Q: What does revTPSS give for CuMgAs (P4/nmm, tetragonal)?
A: The density of electronic states g(E) within roughly 0.2 eV on either side of the Fermi level is 0.335 states/eV per atom.

Q: What does DFT-PBEsol give for B2 cobalt aluminide (Pm3̄m, cubic)?
A: The density of electronic states g(E) within roughly 0.2 eV on either side of the Fermi level is 0.402 states/eV per atom, the Fermi velocity averaged over the Fermi surface is 2.944 10⁵ m/s, the intraband plasma frequency ωp (isotropic average) is 4.036 eV and the bulk resistivity × MFP, directional mean is 16.95 10⁻¹⁶ Ω m².

Task: estimate the DFT-PBEsol result for HfZr₂TiN₄ (I4̄m2, tetragonal).
Answer: density of electronic states g(E) within roughly 0.2 eV on either side of the Fermi level 0.360 states/eV per atom, arithmetic mean of the Voigt and Reuss shear moduli 167.6 GPa, Young's modulus (Voigt–Reuss–Hill average) 418.1 GPa, second-order elastic constant C11 597.0 GPa, second-order elastic constant C12 114.9 GPa and second-order elastic constant C13 115.2 GPa

Q: What does WC give for NbAl₃ (niobium trialuminide) (I4/mmm, tetragonal) (lattice fixed to that of CuAl₃) (remark: doubtful)?
A: The density of electronic states g(E) within roughly 0.2 eV on either side of the Fermi level is 0.135 states/eV per atom.

Q: What does DFT (r2SCAN) give for LaLiSi3 (I4mm)?
A: The density of electronic states g(E) within roughly 0.2 eV on either side of the Fermi level is 0.332 states/eV per atom, the intraband plasma frequency ωp (isotropic average) is 5.880 eV, the free-carrier plasma energy in the ab plane is 7.040 eV, the c-axis unscreened plasma energy is 2.150 eV, the bulk resistivity × MFP, directional mean is 13.16 10⁻¹⁶ Ω m² and the ρ0λ within the basal plane is 9.352 10⁻¹⁶ Ω m².

Task: estimate the DFT-PBEsol result for D022 tantalum trialuminide (pressure: 6 GPa).
Answer: density of electronic states g(E) within roughly 0.2 eV on either side of the Fermi level 0.144 states/eV per atom, intraband plasma frequency ωp (isotropic average) 1.991 eV, free-carrier plasma energy in the ab plane 1.952 eV, c-axis unscreened plasma energy 2.066 eV, bulk resistivity × MFP, directional mean 53.36 10⁻¹⁶ Ω m² and ρ0λ within the basal plane 60.24 10⁻¹⁶ Ω m²

Task: estimate the DFT-PBEsol result for AlI (aluminium monoiodide) (P6₃/mmc, hexagonal).
Answer: density of electronic states g(E) within roughly 0.2 eV on either side of the Fermi level 0.163 states/eV per atom, Fermi velocity averaged over the Fermi surface 5.586 10⁵ m/s, arithmetic mean of the Voigt and Reuss shear moduli 7.73 GPa, Young's modulus (Voigt–Reuss–Hill average) 19.02 GPa, second-order elastic constant C11 13.07 GPa and second-order elastic constant C12 4.49 GPa

Task: estimate the DFT-PBEsol result for Sc2AlC2 (I4/mmm).
Answer: density of electronic states g(E) within roughly 0.2 eV on either side of the Fermi level 0.509 states/eV per atom, arithmetic mean of the Voigt and Reuss shear moduli 96.19 GPa, Young's modulus (Voigt–Reuss–Hill average) 234.0 GPa, second-order elastic constant C11 246.1 GPa, second-order elastic constant C12 82.01 GPa and second-order elastic constant C13 63.63 GPa

Q: What does DFT-PBEsol give for TiW2Al (P4/mmm)?
A: The density of electronic states g(E) within roughly 0.2 eV on either side of the Fermi level is 0.682 states/eV per atom, the Fermi velocity averaged over the Fermi surface is 4.095 10⁵ m/s, the arithmetic mean of the Voigt and Reuss shear moduli is 85.91 GPa, the Young's modulus (Voigt–Reuss–Hill average) is 224.2 GPa, the second-order elastic constant C11 is 261.6 GPa and the second-order elastic constant C12 is 172.6 GPa.

Task: estimate the DFT (LDA) result for Heusler LuCu₂In.
Answer: density of electronic states g(E) within roughly 0.2 eV on either side of the Fermi level 0.318 states/eV per atom and Fermi velocity averaged over the Fermi surface 7.254 10⁵ m/s

Task: estimate the DFT-PBE result for ordered CdS₀.₅Te₀.₅ (R3̄m, rhombohedral).
Answer: density of electronic states g(E) within roughly 0.2 eV on either side of the Fermi level 0.255 states/eV per atom and Fermi velocity averaged over the Fermi surface 4.710 10⁵ m/s

Q: What does PBE+SOC give for Cu3Au-type PdCu₃?
A: The density of electronic states g(E) within roughly 0.2 eV on either side of the Fermi level is 0.369 states/eV per atom.

Q: What does AM05 give for ZrOs (Pm3̄m, cubic)?
A: The density of electronic states g(E) within roughly 0.2 eV on either side of the Fermi level is 0.237 states/eV per atom, the arithmetic mean of the Voigt and Reuss shear moduli is 107.7 GPa, the Young's modulus (Voigt–Reuss–Hill average) is 279.1 GPa, the second-order elastic constant C11 is 392.6 GPa, the second-order elastic constant C12 is 146.1 GPa and the second-order elastic constant C44 is 98.35 GPa.

Q: What does DFT-PBEsol give for TiMoN (P3m1, trigonal)?
A: The density of electronic states g(E) within roughly 0.2 eV on either side of the Fermi level is 0.399 states/eV per atom, the Fermi velocity averaged over the Fermi surface is 4.959 10⁵ m/s, the arithmetic mean of the Voigt and Reuss shear moduli is 134.2 GPa, the Young's modulus (Voigt–Reuss–Hill average) is 340.7 GPa, the second-order elastic constant C11 is 463.2 GPa and the second-order elastic constant C12 is 108.3 GPa.

Task: estimate the DFT-PBEsol result for In (Cmce).
Answer: density of electronic states g(E) within roughly 0.2 eV on either side of the Fermi level 0.250 states/eV per atom, Fermi velocity averaged over the Fermi surface 7.123 10⁵ m/s, intraband plasma frequency ωp (isotropic average) 5.053 eV and bulk resistivity × MFP, directional mean 22.95 10⁻¹⁶ Ω m²
Experiment gives In (I4/mmm) a plasma energy of 10.9 eV (unrestricted Drude plus two-Lorentz fit).

Task: estimate the DFT (r2SCAN) result for TaP (tantalum phosphide) (P6̄m2, hexagonal).
Answer: density of electronic states g(E) within roughly 0.2 eV on either side of the Fermi level 0.141 states/eV per atom, intraband plasma frequency ωp (isotropic average) 2.147 eV, free-carrier plasma energy in the ab plane 1.908 eV, c-axis unscreened plasma energy 2.560 eV, bulk resistivity × MFP, directional mean 51.08 10⁻¹⁶ Ω m² and ρ0λ within the basal plane 62.81 10⁻¹⁶ Ω m²

Q: What does DFT (LDA) give for Sc₃ZnC (Pm3̄m, cubic)?
A: The density of electronic states g(E) within roughly 0.2 eV on either side of the Fermi level is 1.497 states/eV per atom.

Task: estimate the DFT-PBEsol result for face-centered cubic aluminum.
Answer: density of electronic states g(E) within roughly 0.2 eV on either side of the Fermi level 0.391 states/eV per atom, Fermi velocity averaged over the Fermi surface 14.95 10⁵ m/s, arithmetic mean of the Voigt and Reuss shear moduli 34.63 GPa, Young's modulus (Voigt–Reuss–Hill average) 91.21 GPa, second-order elastic constant C11 122.0 GPa and second-order elastic constant C12 63.50 GPa
In experiments on it, the shear modulus is 24.5 GPa (commercial purity, 99.0% Al), the Young's modulus is 70 GPa (thin rod), the C11 is 106.9 GPa (single crystal, 293 K, ultrasonic) and the C12 is 60.7 GPa (fcc, 298 K).

Task: estimate the DFT-PBE result for α-titanium (P6₃/mmc, hexagonal) (pressure: 5 GPa).
Answer: density of electronic states g(E) within roughly 0.2 eV on either side of the Fermi level 1.040 states/eV per atom and Fermi velocity averaged over the Fermi surface 2.656 10⁵ m/s

Q: What does RPBE give for Li₃Ga₂ (R3̄m, rhombohedral)?
A: The density of electronic states g(E) within roughly 0.2 eV on either side of the Fermi level is 0.181 states/eV per atom, the intraband plasma frequency ωp (isotropic average) is 5.746 eV, the free-carrier plasma energy in the ab plane is 5.961 eV, the c-axis unscreened plasma energy is 5.290 eV, the bulk resistivity × MFP, directional mean is 15.20 10⁻¹⁶ Ω m² and the ρ0λ within the basal plane is 14.08 10⁻¹⁶ Ω m².

Q: What does rSCAN give for Sc2BGe2 (I4/mmm)?
A: The density of electronic states g(E) within roughly 0.2 eV on either side of the Fermi level is 0.486 states/eV per atom.

Task: estimate the DFT-PBE result for Nb2WCN2 (P-6m2).
Answer: density of electronic states g(E) within roughly 0.2 eV on either side of the Fermi level 0.269 states/eV per atom

Q: What does DFT-PBEsol give for AlB2-type NbB2 (P6/mmm)?
A: The density of electronic states g(E) within roughly 0.2 eV on either side of the Fermi level is 0.333 states/eV per atom, the Fermi velocity averaged over the Fermi surface is 8.294 10⁵ m/s, the intraband plasma frequency ωp (isotropic average) is 8.505 eV, the free-carrier plasma energy in the ab plane is 8.373 eV, the c-axis unscreened plasma energy is 8.765 eV and the bulk resistivity × MFP, directional mean is 6.045 10⁻¹⁶ Ω m².

Q: What does DFT-PBEsol give for C15 TaV₂?
A: The density of electronic states g(E) within roughly 0.2 eV on either side of the Fermi level is 1.304 states/eV per atom, the intraband plasma frequency ωp (isotropic average) is 3.447 eV and the bulk resistivity × MFP, directional mean is 8.768 10⁻¹⁶ Ω m².